Task: estimate the PBEsol result for Zr$_2$RuHg (space group P4/mmm, tetragonal).
Answer: a-axis length 3.199 angstrom, lattice parameter c 7.396 angstrom, mass density 10.62 g/cm3 and mean nearest-neighbour distance 2.857 angstrom

Q: What does LDA give for Al$_5$P$_3$AsSb (space group R3m, rhombohedral)?
A: The calculated smallest direct gap is 0.768 eV.

Task: estimate the HSE06 result for CsRb$_3$Se$_2$ (space group P-4m2, tetragonal) (with the lattice vectors of CsRb$_3$S$_2$).
Answer: calculated smallest direct gap 2.840 eV

Q: What does PBEsol give for Hf$_5$Zr$_3$O$_4$ (space group Cm, monoclinic)?
A: The D(E) averaged from about 0.4 eV below to about 0.4 eV above E$_F$ is 0.424 states/eV per atom, the arithmetic mean of the Voigt and Reuss shear moduli is 110.5 GPa, the isotropic Young's modulus in the Voigt–Reuss–Hill (VRH) scheme is 274.4 GPa, the largest normal-mode wavenumber at the simulation cell's Brillouin-zone center is 456.6 cm-1, the energy relative to the composition-weighted average of Zr$_2$O and Hf$_2$O in their Pnnm forms is 1.866 meV atom⁻¹ and the Voigt-Reuss-Hill Poisson ratio ν$_{VRH}$ is 0.242.

Q: What does r2SCAN give for OsTl$_2$ (space group I4/mmm, tetragonal)?
A: The D(E) averaged from about 0.2 eV below to about 0.2 eV above E$_F$ is 0.939 states/eV per atom and the mean Fermi speed is 3.056 10⁵ m/s.

Q: What does r2SCAN give for ZnSnP$_2$ (zinc tin phosphide) (space group P-4m2, tetragonal) ((001) plane strained biaxially by +1.6%, remaining dimensions unchanged)?
A: The mean nearest-neighbour distance is 2.439 angstrom, the minimum first-shell coordination distance d$_{min}$ of Sn is 2.548 angstrom and the distance from Sn to its farthest first-shell neighbor is 2.548 angstrom.

Task: estimate the PBEsol result for Al$_2$PSb (space group P-4m2, tetragonal) (+2% biaxial strain parallel to (110)).
Answer: calculated band gap 0.44 eV

Q: What does SCAN give for Pt$_2$CuAl (space group Fm-3m, cubic)?
A: The D(E) averaged from about 0.2 eV below to about 0.2 eV above E$_F$ is 0.447 states/eV per atom, the mean Fermi speed is 6.208 10⁵ m/s and the relative energy E$_{rel}$ (reference: I4/mmm structure) is 75.63 meV atom⁻¹.

Q: What does r2SCAN give for Pb$_5$Se$_4$Te (space group Immm, orthorhombic) (remark: doubtful)?
A: The electron effective mass m* is 0.16 mₑ.

Q: What does HSE06 give for L12 Ni$_3$Fe (-2% strain applied along the [110] axis)?
A: The total magnetic moment per atom is 1.52 Bohr magnetons per atom.
In the lab, unstrained Ni3Fe (Cu3Au type, Pm-3m) shows a saturation moment per atom of 1.2 μB (0 K, ordered state).

Task: estimate the rVV10 result for RuSF (space group P3m1, trigonal).
Answer: lowest zone-center optical phonon frequency (negative if imaginary) 190.3 cm-1

Q: What does LDA give for MoO2Cl2 (space group Pmc21)?
A: The formation enthalpy is -1.76 eV per atom.
In the lab, MoO2Cl2 (phase not stated) shows a formation enthalpy of -717.1 kJ/mol (298 K).

Q: What does LDA give for Rb$_3$KI$_4$ (space group Cmmm, orthorhombic)?
A: The formation enthalpy is -2.01 eV per atom.

Q: What does PBEsol give for LaYCN$_2$O$_2$ (space group P3m1, trigonal)?
A: The elastic tensor component C$_{33}$ is 205.6 GPa, the elastic tensor component C$_{44}$ is 11.03 GPa, the Voigt-Reuss-Hill Poisson ratio ν$_{VRH}$ is 0.398, the longitudinal sound velocity v$_l$ (polycrystalline) is 5.624 km/s, the polycrystalline shear wave velocity is 2.317 km/s and the θ$_D$ from the mean sound velocity is 316.9 K.

Q: What does SCAN give for In$_3$Ga (space group Pm-3m, cubic)?
A: The volume per atom is 24.1 Å^3/atom.

Q: What does r2SCAN give for B4PAsSb2 (space group R3m)?
A: The formation enthalpy is 0.13 eV per atom.

Q: What does BEEF-vdW give for Li$_2$InAlSeS$_3$ (space group P1, triclinic) (-0.8% biaxial strain parallel to (001))?
A: The strain energy per atom is 0.440 meV atom⁻¹ and the mean in-plane stress σ$_∥$ (positive = tensile) is -0.357 GPa.

Q: What does OFR2 give for Y$_2$SbO$_2$ (space group I4/mmm, tetragonal)?
A: The volume per atom is 19.1 Å^3/atom.

Task: estimate the vdW-DF-C09 result for RbAuF$_6$ (space group R-3, rhombohedral).
Answer: calculated band gap 1.87 eV

Q: What does PBEsol give for Ca$_2$Pd$_2$In (space group Immm, orthorhombic) (remark: without LO-TO splitting)?
A: The top zone-centre optical mode is 200 cm-1.

Task: estimate the PBEsol+U result for Li2ZnGeS4 (space group I-42m).
Answer: calculated smallest direct gap 2.160 eV
Experimentally, Li2ZnGeS4 (β, monoclinic, Pc) has a band gap of 3.49 eV.

Task: estimate the HISS result for Li$_4$SnSiS$_6$ (space group Cm, monoclinic).
Answer: electron effective mass m* 0.76 mₑ

Q: What does PBEsol give for V$_2$TiSiC$_4$ (space group P3m1, trigonal) (with the lattice vectors of Ta$_2$TiSiC$_4$) (remark: without LO-TO splitting)?
A: The top zone-centre optical mode is 644 cm-1.

Task: estimate the HSE06 result for InAl4P5 (space group Imm2).
Answer: calculated band gap 2.10 eV

Task: estimate the MACE-MPA-0 (machine-learned potential) result for Ta$_2$Ti$_2$CN$_3$ (space group Pm, monoclinic) (remark: without LO-TO splitting).
Answer: top zone-centre optical mode 564 cm-1

Task: estimate the r2SCAN result for IrNiCu (space group I4mm, tetragonal) (at 10 GPa) (remark: without LO-TO splitting).
Answer: top zone-centre optical mode 286 cm-1

Q: What does AFQMC give for BiInO2S (space group P4mm)?
A: The crystal binding energy relative to isolated atoms is 4.043 eV per atom.

Task: estimate the PBEsol result for Th$_2$N$_2$BrCl (space group P4mm, tetragonal).
Answer: largest normal-mode wavenumber at the simulation cell's Brillouin-zone center 661.4 cm-1 and energy relative to the composition-weighted average of ThNCl and ThNBr in their P4/nmm forms 5.162 meV atom⁻¹

Q: What does HSE06 give for AgInTe2 (space group I-42m) (-0.5% biaxial strain in the (110) plane)?
A: The calculated band gap is 1.71 eV.
As measured, unstrained AgInTe2 (I-42d) has a band gap of 1.04 eV.

Q: What does r2SCAN give for CuAsS (space group P-3m1) (-1.6% biaxial strain in the (10-10) plane)?
A: The volume per atom is 18.9 Å^3/atom.
In the lab, unstrained CuAsS (Pnma) shows a volume of 19.35 Å³/atom (298 K, diffraction).

Task: estimate the SCAN+rVV10 result for CsZnSbCl$_6$ (space group P312, trigonal).
Answer: formation enthalpy -1.42 eV per atom

Q: What does PBEsol give for ScAlCO (space group P6$_3$mc, hexagonal)?
A: The lowest zone-center optical phonon frequency (negative if imaginary) is 121.4 cm-1, the average κ$_L$ at 300 K is 25.51 W/mK, the κ$_L$ (⊥ c, 300 K) is 27.20 W/mK, the κ$_L$ along the c axis at 300 K is 22.13 W/mK and the isotopically pure lattice thermal conductivity κ$_{pure}$ at 300 K, averaged over x, y and z is 25.53 W/mK.